PET-MAD-S 1.6 (machine-learned potential) predicts that Ge3MoSi3W2 (C2) has a GH of 135.0 GPa, a VRH Young's modulus of 323.5 GPa, a highest zone-center phonon frequency of the computed cell of 365.8 1/cm and an enthalpy of mixing ΔH_mix from the C222 end members W2MoSi6 and W2MoGe6 of 31.48 meV per atom.
r²SCAN gives a neutral Hf-site vacancy in HfZrO4 (HZO) (Pc) (24-atom supercell) a mean outward relaxation of the nearest neighbours around the defect of 0.211 angstrom and a largest displacement magnitude among host-lattice atoms of 0.908 angstrom.
GGA-PBEsol predicts that a Si dopant on a B site in w-boron nitride (P63mc) (substituted fraction x = 1/18) has a cell length a of 2.564 angstrom, a c lattice constant of 4.260 angstrom, a mean dopant-site bond length (CN = 4) of 1.706 angstrom and a ΔV/V (per-atom volumes) of 3.067 %.
GGA-PBE predicts that a neutral Cl vacancy (4-fold site) in KSn2Cl5 (Fmmm) (32-atom cell) (remark: doubtful: the cell's symmetry or starting geometry may have kept it from a lower structure) has a mean outward relaxation of the nearest neighbours around the defect of 0.176 angstrom and a largest displacement magnitude among host-lattice atoms of 0.805 angstrom.
GGA-PBE gives a neutral Li interstitial in zinc-blende AlAs (F-43m) (32-atom cell) a largest displacement magnitude among host-lattice atoms of 0.052 angstrom.
rev-vdW-DF2 predicts that an atomically thin sheet of PdPtSTe (R3m) (1L nanosheet) has a formation energy of -0.1 eV per atom.
GGA-PBE predicts that N2TaZr (P-3m1) (remark: doubtful: it includes the strain energy of another functional's geometry) has a formation energy of -1.1 eV per atom.
EAM (force field) gives D022 Pd3Ta (I4/mmm) an atomic volume of 16 A^3/atom. In experiments on it, the volume is 15.01 Å³/atom (diffraction).
GGA-PBE predicts that a neutral Mo antisite on the Cr site in C2CrMo (P63/mmc) (32-atom supercell) has a N(E) within ~0.4 eV of EF of 0.372 states/eV per atom.
LAK predicts that a film with its surfaces parallel to the (0001) planes of Lu2O3 (lutetium oxide) (around 12 Å in thickness) has an ionisation energy of 7.1 eV.
GGA-PBEsol predicts that a Si dopant on an As site in Al2AsSb (P-4m2) (substituted fraction x = 1/8) has a cell length a of 4.183 angstrom, a c lattice constant of 5.944 angstrom, a mean dopant-site bond length (CN = 4) of 2.452 angstrom and a ΔV/V (per-atom volumes) of -0.043 %.
LAK predicts that CsAg2In2As3 (P-4m2) (under -0.75% of biaxial strain in the (001) plane) has a theoretical HOMO-LUMO gap of 0.177 eV.
GGA-PBEsol predicts that a Ta dopant on a Th site in Cr2Si2Th (I4/mmm) (substituted fraction x = 1/5) has a cell length a of 3.915 angstrom, a c lattice constant of 10.45 angstrom, a mean dopant-site bond length (CN = 16) of 3.114 angstrom and a ΔV/V (per-atom volumes) of -4.539 %.
PET-OMat-S+D3(BJ) (machine-learned potential) gives Hf3S5Se (R3) an elastic stiffness constant C44 of 10.84 GPa and a ν_VRH of 0.223.
GGA-PBE gives a neutral V interstitial in Bi3V3N8 (Pm) (28-atom cell) a largest displacement magnitude among host-lattice atoms of 1.964 angstrom.
GGA-PBEsol gives C2GeSi5Sn2 (Imm2) a formation energy of 0.5 eV per atom.